First-principles data

1. SrI2 (No. 194): DFT-HSE06 V/N 39 A^3/atom [experimental value: SrI2 (Pbca): volume 41.18 Å³/atom (diffraction)]
2. AlBa2O4 (No. 139): DFT-PBEsol DOS near E_F (about ±0.2 eV) 1.008 states/eV per atom, shear modulus (VRH average) 43.77 GPa, Hill Young's modulus E_H 114.5 GPa, C11 160.0 GPa, C12 71.23 GPa, C13 69.00 GPa
3. W6Hf7O30 (No. 143): vdW-DF3-opt1 DOS near E_F (about ±0.4 eV) 0.203 states/eV per atom
4. WTa2Si3C6 (No. 156): vdW-DF3-opt1 V/N 12 A^3/atom
5. GaB5N3P3 (Cm): DFT-r2SCAN unit-cell edge length a 11.41 Å, cell parameter along the b axis 2.825 Å, c-axis lattice parameter 7.531 Å, volumetric mass density 3.621 g/cc, mean nearest-neighbour (NN) spacing 1.699 Å, cell angle beta (conventional cell) 102.2 degrees
6. Mg2Co3Ti2 (No. 160), fixed Ti2Co3Al2 cell: DFT-PBEsol DOS near E_F (about ±0.2 eV) 1.054 states/eV per atom, electron spin polarization in an energy window around E_F -16.20 %, largest atomic spin magnetic moment 1.041 μB
7. MnW3Se8 (No. 166): PBEsol+DMFT max. long-lived d moment (PM state) 3.129 μB, largest instantaneous d-shell moment m_inst 3.405 μB
8. SnGeSeTe (No. 47): DFT-PBEsol lowest Γ-point phonon frequency excluding acoustic modes (imaginary reported as negative) -115.7 cm-1
9. CdGeZn2O4 (No. 10): vdW-DF2 threshold energy for strong absorption (10 per micrometer) 2.469 eV, reflectance at 589 nm 26.01 %, 589 nm refractive index 3.044, optical constant k at λ = 589 nm 0.320, 193 nm refractive index 1.926, optical constant k at λ = 193 nm 1.275
10. C12H6N2O2S2 (No. 14), at p = 4 GPa: HSE06+D3(BJ) (remark: doubtful) CBM effective mass 1.67 m_0
11. AlFeRuTa (No. 216): HISS (remark: without LO-TO splitting) ω_max(Γ) 335 cm-1
12. MoLa6O12 (No. 148): PET-OMat-S (machine-learned potential) incompressibility 120 GPa
13. Mg4RuCu3 (P4/mmm): PBEsol+DMFT calculated band gap E_g 0.0 eV
14. PtHfS4 (No. 164): r²SCAN+rVV10 (remark: doubtful: it includes the strain energy of another functional's geometry) ΔH_f -1.2 eV per atom
15. Sr2P2O2Se3 (C2/m): DFT-HSE06 V/N 22 A^3/atom
16. Zn4PbMgTe6 (No. 156): DFT-HSE06 calculated direct band gap 1.760 eV
17. C10H14MgN4O8 (No. 2), at p = 3 GPa: HSE06+D3 calculated band gap E_g 4.7 eV
18. Zr2Nb2Se7Te (No. 6): vdW-DF2 (remark: doubtful: it includes the strain energy of another functional's geometry) ΔH_f -0.9 eV per atom
19. Y2CoWO6 (R-3), spins ferromagnetic: r²SCAN+rVV10 magnetization M 0.3 μB per atom
20. YHf4Mn5 (P4/mmm): DFT-PBEsol reflectance at 589 nm 51.56 %, 589 nm refractive index 3.462, optical constant k at λ = 589 nm 2.946, 193 nm refractive index 1.362, optical constant k at λ = 193 nm 2.815
21. Sn3HfSe8 (No. 164): r²SCAN+D3(BJ) calculated band gap E_g 0.5 eV
22. PtAgRbF6 (No. 149): DFT-r2SCAN incompressibility 24 GPa
23. Li2PdBr6 (R-3): PET-OMat-S+D3(BJ) (machine-learned potential) incompressibility 20 GPa
24. MoNb9 (P4/mmm): DFT-r2SCAN V/N 18 A^3/atom